Simulation summary

compound & symmetry & system & method & remark & result & experimental value \\
\hline
Hf$_7$Ca$_2$O$_{16}$ & R$\bar{3}$, #148 & - & r²SCAN & - & hole effective mass (harmonic mean over directions) 3.459 m0 & - \\
PtReS$_2$Se$_2$ & Cm, #8 & - & r²SCAN+D3(BJ) & - & heat of formation -0.2 eV/atom & - \\
MgIn$_2$SiSn$_2$ & Ibam, #72 & in the unit cell of MgIn$_2$GaSn$_2$ & r²SCAN & - & electronic density of states near the Fermi level (within about 0.4 eV) 0.347 states/eV per atom & - \\
In$_7$P$_5$Sb$_2$ & R3m, #160 & - & r²SCAN & - & heat of formation -0.3 eV/atom & - \\
SnB2VO6 & R-3 & - & GGA-PBEsol & - & heat of formation -2.2 eV/atom & - \\
Tl$_2$O$_6$BrCl & R3m, #160 & - & GGA-PBEsol & - & bulk modulus B$_0$ 19 GPa & - \\
CuZn$_5$SiO$_8$ & Immm, #71 & - & r²SCAN & - & 50th-percentile optical transition energy 7.347 eV & - \\
NiPt$_2$Fe$_3$ & C2/m, #12 & pressure: 9 GPa & HSE & - & electronic density of states near the Fermi level (within about 0.2 eV) 0.412 states/eV per atom; spin polarization P close to the Fermi level -41.95 %; maximum local spin moment 3.409 μ_B & - \\
GaInS$_2$Se & Cm, #8 & - & PET-OMat-S (machine-learned potential) & without LO-TO splitting & maximum zone-center phonon frequency (no LO-TO splitting) 307 cm^-1 & - \\
Ga3Al2N3P2 & Cm & - & TPSS & doubtful: it includes the strain energy of another functional's geometry & heat of formation -0.5 eV/atom & - \\
Pt$_2$Si & P6$_3$/mmc, #194 & - & WC & - & electronic density of states near the Fermi level (within about 0.2 eV) 0.393 states/eV per atom & - \\
Be3Zn3SeTe5 & P3m1 & - & LDA & - & effective mass of electrons 0.17 m0 & - \\
Sr8SnPbO12 & R-3 & - & r²SCAN & - & strong-absorption onset (α = 10 μm⁻¹) 3.546 eV; optical reflectance for 589 nm light 11.71 %; refractive index at a wavelength of 589 nm 2.041; extinction coefficient at 589 nm 0.000; refractive index at a wavelength of 193 nm 2.101; extinction coefficient at 193 nm 0.935 & - \\
TiZrGeSi$_3$ & C2, #5 & under uniaxial strain of +3.6% in the [001] direction & GGA-PBEsol & - & atomic volume 16 Å³/atom & - \\
NiRb$_2$Br$_5$ & I4mm, #107 & - & HSE & - & maximum local spin moment 1.125 μ_B & - \\
HgZnCdMgS$_4$ & Pmm2, #25 & - & r²SCAN & - & bulk modulus B$_0$ 64 GPa & - \\
Mo$_8$Ta & I4/mmm, #139 & pressure: 1.5 GPa & GGA-PBEsol & - & atomic volume 15 Å³/atom & - \\
InAlPBi & P3m1, #156 & - & AM05 & - & heat of formation 0.0 eV/atom & - \\
Sc2MnCuSi4 & Amm2 & +1.2% biaxial strain in the (001) plane & PBEsol+DMFT & - & maximum long-time d-shell magnetic moment in the paramagnetic phase 0.455 μ_B; max. instantaneous d moment 1.937 μ_B; mass enhancement factor 1.256 & - \\
Nb$_3$Ta$_5$N$_8$ & Amm2, #38 & - & LDA & - & electronic density of states near the Fermi level (within about 0.4 eV) 0.192 states/eV per atom & - \\
CrHf$_5$N$_6$ & C2/m, #12 & - & PBEsol+SOC & not the ground state & net magnetic moment μ 0.0 Bohr magnetons per atom & - \\
NbW6Al & R-3m & - & GGA-PBEsol & - & electronic density of states near the Fermi level (within about 0.2 eV) 0.622 states/eV per atom; shear modulus (VRH average) 108.0 GPa; modulus of elasticity (Hill average) 286.0 GPa; elastic modulus C$_{11}$ 432.7 GPa; elastic modulus C$_{12}$ 210.2 GPa; elastic modulus C$_{13}$ 177.4 GPa & - \\
kesterite ZnCu$_2$GeS$_4$ & I$\bar{4}$, #82 & - & optB88-vdW & - & effective mass of electrons 0.10 m0 & - \\
β-GaSe & - & - & r²SCAN+D3(BJ) & - & atomic volume 25 Å³/atom & volume = 24.13 Å³/atom (diffraction) \\